Calculated properties

| crystal | space group | theory | B0 [GPa] | lab value |
|---|---|---|---|---|
| ordered Mg0.5Cd0.5O | Pna21 | r2SCAN | 116 | - |
| BaCoSi2 | Pmmn | r2SCAN | 77 | - |
| CaV2O4 | Fddd | r²SCAN+U | 114 | - |
| silicon monotelluride (SiTe) | Cmc21 | r2SCAN | 21 | - |
| NiGaO3 | P-1 | r²SCAN+U | 210 | - |
| Mg6Ge2Si | Immm | r2SCAN | 57 | - |
| Sr4As2O | I4/mmm | r2SCAN | 51 | - |
| Mg3NbRh4 | Pmmm | r2SCAN | 143 | - |
| TiV3 | P4/nmm | revTPSS | 165 | - |
| Sc5Te2 | Cmcm | r2SCAN | 70 | - |
| chalcopyrite silver gallium selenide | - | r2SCAN | 58 | bulk modulus = 59.8 GPa (chalcopyrite) |
| Sc3NiGe2 | Pnma | r2SCAN | 95 | - |
| CsNi2F6 | Fd-3m | r²SCAN+U | 69 | - |
| MgV3O8 | P1 | r2SCAN | 144 | - |
| CaGeN | P4/nmm | r2SCAN | 89 | - |
| TlY4S3 | P63/mmc | r2SCAN | 84 | - |
| ZrBeB | P-6m2 | r2SCAN | 177 | - |
| La3Ni2In7 | Cmmm | r2SCAN | 68 | - |
| stannite copper zinc silicon sulfide | - | r2SCAN | 88 | - |
| Nb2VC2 | R-3m | r2SCAN | 247 | - |
| TaIr2Zn | I4/mmm | r2SCAN | 274 | - |
| CdAlBiTe | R3m | r²SCAN+rVV10 | 44 | - |
| ordered In0.5Al0.5O | R-3m | r2SCAN | 168 | - |
| hP12-tungsten diboride | - | r2SCAN | 337 | bulk modulus = 349 GPa (powder, ultrasonic) |